First-principles data

With DFT (PBEsol), we obtain for BaSrZr$_2$O$_6$ (space group Fm$\bar{3}$m) (+1.6% biaxial (111) strain at constant perpendicular cell length) (remark: doubtful) a strain energy E$_s$ of 7.973 meV per atom.
Calculations on TiSi (space group Cmmm) (-1% strain applied along the [100] axis) with DFT (PBE) yield a d$_{max}$ from Ti to its first coordination shell of 2.845 Å and a mean transverse strain ε$_{trans}$ of 0.445 %.
With DFT (PBE), we obtain for Pb$_2$ZrHfSe$_6$ (space group Cm) a heat of formation of -0.86 eV/atom.
Calculations on MgTa$_2$O$_6$ (space group Cmmm) with SevenNet-0 (machine-learned potential) yield a bulk elastic modulus of 169 GPa. Experiment gives MgTa2O6 (P42/mnm) a bulk modulus of 205.8 GPa (powder, high-pressure synchrotron X-ray diffraction).
Calculations on an isolated sheet of GeSb$_2$S$_2$Te$_2$ with DFT (PBE) (remark: doubtful) yield an EA of 4.58 eV.
Calculations on GaBP$_2$ (space group P$\bar{4}$m2) with PET-OMat-S (machine-learned potential) yield a heat of formation of -0.20 eV/atom.
Calculations on CdZn$_2$S$_3$ (space group P3m1) with SevenNet-l3i5 (machine-learned potential) yield a second-order elastic constant C$_{44}$ of 19.00 GPa.
Calculations on InS (space group C2/m) with PBE+D3(BJ) yield a density ρ of 5.332 g/cc, a mean NN distance of 2.549 Å, an a of 11.65 Å, a cell parameter along the b axis of 3.962 Å, a length of lattice vector c of 4.245 Å and a conventional unit-cell parameter β of 111.0 degrees. Experimentally, InS (Pnnm) has a density of 5.18 g/cm³.